Zn2SnGeO6 (R3) / rigid-ion Morse (force field) / V/N 10 Å^3/atom
CsCl-type TiZn, -1.6% biaxial strain in the (001) plane / DFT-PBEsol / V/N 15 Å^3/atom
tetragonal perovskite O3SrZr / SevenNet-0 (machine-learned potential) / V/N 14 Å^3/atom [expt.: O3SrZr (Pnma): volume 13.79 Å³/atom (diffraction)]
NiAs-type PtSn (P63/mmc), -0.5% uniaxial strain along [0001] / DFT (r2SCAN) / V/N 20 Å^3/atom [expt.: unstrained PtSn (P63/mmc): volume 19.91 Å³/atom (diffraction)]
zinc-blende Sn0.5Ge0.5 / GFN1-xTB (tight binding) / V/N 28 Å^3/atom
ordered MgSn0.5Si0.5O3 (Cm) / SevenNet-l3i5 (machine-learned potential) / V/N 12 Å^3/atom
A15 Mo3Si (Pm-3n) / DFT-PBEsol / V/N 14 Å^3/atom [expt.: volume 14.58 Å³/atom (diffraction)]
ordered Hf0.5Ti0.5N (P4/mmm), +1.6% uniaxial strain along [110] / DFT (r2SCAN) / V/N 11 Å^3/atom
B2 AlNi, +1% biaxial strain in the (001) plane / MEAM (force field) / V/N 12 Å^3/atom [expt.: unstrained AlNi (Pm-3m): volume 11.96 Å³/atom (diffraction)]
V5B2Si (I4/mcm), -2% uniaxial strain along [110] / PET-OMAD-S (machine-learned potential) / V/N 11 Å^3/atom [expt.: unstrained V5B2Si (I4/mcm): volume 11.38 Å³/atom (diffraction)]
bcc In / r2SCAN+D3(BJ) / V/N 26 Å^3/atom [expt.: In (I4/mmm): volume 26.14 Å³/atom (diffraction)]
NbAs2 (C2/m) / DFT-PBE / V/N 18 Å^3/atom [expt.: volume 18.01 Å³/atom (295 K, diffraction)]
hafnium molybdenum carbide HfMoC (P31m) / DFT-PBEsol / V/N 14 Å^3/atom
AgGaOS (R3m) / DFT-PBEsol / V/N 14 Å^3/atom
ordered Cd0.25Zn0.75Se0.125S0.625Te0.25 (Cmm2), +2% biaxial strain in the (001) plane / DFT-PBE / V/N 25 Å^3/atom
Pd-Co compound PdCo3 (R-3m), -1.5% biaxial strain in the (0001) plane / MEAM (force field) / V/N 12 Å^3/atom
LiCH3O3 (Pna21), at 1 GPa / PBE+D3(BJ) / V/N 9 Å^3/atom
Cd4Te3Se (R3m) / DFT-PBE / V/N 28 Å^3/atom
lanthanum iron aluminum oxide La3FeAl2O9 (P4/mmm), +1% biaxial strain in the (110) plane / DFT-PBEsol / V/N 11 Å^3/atom
HfSSe (P2/m), -0.5% uniaxial strain along [001] / rev-vdW-DF2 / V/N 24 Å^3/atom
Ca-Ga compound Ca3Ga (Fm-3m), at 4 GPa / r2SCAN+D4 / V/N 26 Å^3/atom
ruthenium titanium vanadium oxide RuTiV2O8 (Imm2) / MACE-MPA-0 (machine-learned potential) / V/N 11 Å^3/atom
Ti-Nb-Al compound TiNbAl4 (P2) / DFT-PBE / V/N 17 Å^3/atom
hafnium zirconium carbide Hf5Zr2C7 (C2/m), -1% biaxial strain in the (100) plane / DFT-PBEsol / V/N 12 Å^3/atom
Al3NO3 (R-3m) / DFT-PBE / V/N 9 Å^3/atom
lead magnesium iron hydride PbMgFeH6 (F-43m), at 16 GPa / MACE-MPA-0 (machine-learned potential) / V/N 8 Å^3/atom
ordered MgI0.25Br1.75 (Cm) / PET-OMAD-S (machine-learned potential) / V/N 27 Å^3/atom
ordered In0.5Sc0.25Al0.25N (Pm) / PET-OMat-S (machine-learned potential) / V/N 14 Å^3/atom
Al3As2Ga3PSb3 (P31m), P31m order with 33% unlike pairs / DFT-PBE / V/N 26 Å^3/atom
NaLiNb2O6 (R3) / MACE-MPA-0 (machine-learned potential) / V/N 12 Å^3/atom
scandium tantalum oxide ScTaO4 (P21), +3% biaxial strain in the (100) plane / SevenNet-0 (machine-learned potential) / V/N 12 Å^3/atom
SrNbSbS6 (P312), -1.5% uniaxial strain along [0001] / MACE-MPA-0 (machine-learned potential) / V/N 26 Å^3/atom